We ran HSE on Y$_6$WO$_{12}$ [R-3] and found that its theoretical VBM–CBM gap is 4.53 eV. We ran r2SCAN, quasi-harmonic to first order on LaMg$_2$Ni$_9$ [R-3m] and found that its direction-averaged linear expansion coefficient α$_L$(300 K) computed with the r2SCAN functional is 11.78 ppm/K, its mean α$_L$ (r²SCAN, 300–1000 K) is 12.6 ppm/K, its mode-averaged Grüneisen parameter at 300 K calculated with the r²SCAN functional is 1.62 and its r2SCAN thermal pressure coefficient at 300 K is 4.76 MPa/K. We ran r²SCAN on V3Re [Fm-3m] and found that its net transport spin polarization along the majority-spin direction is -2 %, its ħω_p (minimum over directions) is 7.11 eV, its maximum plasma frequency over all directions is 7.11 eV, its ρλ product is 5.7 10⁻¹⁶ Ω m², its resistivity times electron mean free path along the axis where the product is smallest is 5.7 10⁻¹⁶ Ω m² and its resistivity scaling figure of merit ρ$_0$ × λ (worst axis) is 5.7 10⁻¹⁶ Ω m². When Fe8O9 [P-1] is calculated with PBEsol+U, on the structure from r2SCAN+U, the ε$_∞$ is 6.64. We ran r2SCAN+rVV10 on Pt$_2$Te$_3$ [R-3m] and found that its volume per atom is 24.0 Å^3/atom. As measured, it has a volume of 23.54 Å³/atom (diffraction). We ran r2SCAN+rVV10 on Ge$_5$Te$_6$ [R-3m] and found that its MFP below which phonons contribute 50% of κ$_{lat}$ at 300 K (r²SCAN, BTE) is 10.5 nm and its four-phonon contribution to the total scattering rate of heat-carrying phonons at 300 K (BTE, r2SCAN) is 12.3 %. When Na$_2$TiF$_6$ [P321] is calculated with HSE, the theoretical VBM–CBM gap is 7.30 eV. We ran r²SCAN on ZnO [F-43m] and found that its lattice thermal conductivity along the most conductive direction at 300 K (BTE, r2SCAN) is 53.11 W/(m K). When Ti$_7$TaC$_8$ [Fm-3m] is calculated with r²SCAN, the ratio of the second-largest to the largest principal plasma energy is 1, the integrated solar absorptance A$_{sol}$ of an optically flat surface is 51 %, the daylight transmittance at a film thickness of 10 nm is 26 %, the plasmonic figure of merit −ε′/ε″ at 633 nm is 0.00, the optical reflectivity at a wavelength of 633 nm is 46 % and the reflectance difference between polarizations at 633 nm is 0 points. We ran r²SCAN on ErIrGe$_2$ [Immm] and found that its fully quasi-harmonic mean linear thermal expansivity at T = 300 K computed with r2SCAN is 9.1 ppm/K and its fraction of the positive contribution to thermal expansion canceled by modes with negative Grüneisen parameters at 300 K (r2SCAN) is 1 %. When Sr$_6$Nb$_2$O$_{11}$ [P1] is calculated with r2SCAN+rVV10, the crystal density is 5.10 g/cm^3, the decomposition energy (negative if stable) is -8 meV per atom and the atomization energy per atom is 6.18 eV/atom. When 3R-AgNiO2 [R-3m] is calculated with r²SCAN (remark: the magnetic order is undecided), the largest atomic magnetic moment is 0.98 μB, the volume magnetization μ$_{0M}$ is 0.26 T, the spin polarization ratio at the Fermi energy (absolute value) is 100 % and the min(E$_{non}$-FM) − E$_{FM}$ is 1 meV per magnetic atom. As measured, AgNiO2 (2H delafossite, charge-ordered tripled cell, P6322) has an ordered moment of 1.552 μB (for Ni, 4 K, neutron powder diffraction).